Calculated properties

Crystal, Space group, Case, Method, Remark, Result, measured
NiAs-type CrSb, -, no spin, WC, doubtful: it includes the strain energy of another functional's geometry, energy referenced to the state obtained from a ferromagnetic (FM) initial guess 324.3 meV per Cr atom, -
MoPd2NiGe2, P-4m2, -2.4% biaxial strain in the (100) plane, SCAN, "doubtful: the cells may differ in a second way, such as a distortion that only some of them made, so their differences needn't come from the stated change", DOS within ~0.2 eV of EF 0.974 states/eV per atom, -
SbNbO4, Pna21, "+1% biaxial strain in the (001) plane, other dimensions held", DFT-r2SCAN, without LO-TO splitting, highest-frequency Γ mode without LO–TO splitting 901 cm^-1, -
hexagonal NaNbO2 (sodium niobium oxide), No. 194, -, PET-MAD-S 1.6 (machine-learned potential), -, average volume per atom 10.9 A^3/atom, volume 11.01 Å³/atom (diffraction)
AlFeP2S6, -, nanosheet, RPBE+U, -, largest local magnetic moment (spin contribution) 2.968 μB, -
rhombohedral GeBiSbTe4, No. 160, -, MACE-MPA-0 (machine-learned potential), -, bulk elastic modulus 39 GPa, -
cubic NiSi2 (nickel silicide), No. 225, +3.6% uniaxial strain along [001], GFN1-xTB (tight binding), -, average volume per atom 15.0 A^3/atom, unstrained NiSi2 (Fm-3m): volume 13.17 Å³/atom (diffraction)
VTe2 (vanadium telluride), -, "nanosheet, on the lattice of CrTe2", DFT-PBE, -, largest local magnetic moment (spin contribution) 1.565 μB, -
β-quartz SiO2, -, +3% biaxial strain in the (0001) plane, DFT-PBE, doubtful, directionally averaged hole effective mass (harmonic mean) 2.594 m₀, -
tetragonal Ti-Pt-Pd compound Ti6PtPd, No. 123, -, WC, -, DOS within ~0.2 eV of EF 1.627 states/eV per atom; spin polarization near EF -8.44 %; largest local magnetic moment (spin contribution) 0.569 μB, -
trigonal CdHgS2 (cadmium mercury sulfide), No. 156, -, PET-MAD-S 1.6 (machine-learned potential), without LO-TO splitting, highest-frequency Γ mode without LO–TO splitting 289 cm^-1, -
TiCr3N4, Pm-3m, -, PET-OMat-S (machine-learned potential), not the ground state, "longitudinal sound velocity vl (polycrystalline) 8.255 km/s; speed of sound (shear waves, polycrystal) 4.417 km/s; Debye temperature derived from elastic moduli 706.4 K", -
tetragonal PbTiO3, -, -, DFT-PBEsol, -, directionally averaged hole effective mass (harmonic mean) 0.468 m₀, -
CaMg4Sc, R3m, on the lattice of CaMg4Nd, DFT-r2SCAN, -, DOS within ~0.4 eV of EF 0.848 states/eV per atom, -
WMo3N4, P63mc, -1% biaxial strain in the (0001) plane, DFT-PBEsol, -, average volume per atom 9.7 A^3/atom, -
δ-NbN, -, -, DFT (LDA), -, average volume per atom 10.3 A^3/atom, volume 10.52 Å³/atom (diffraction)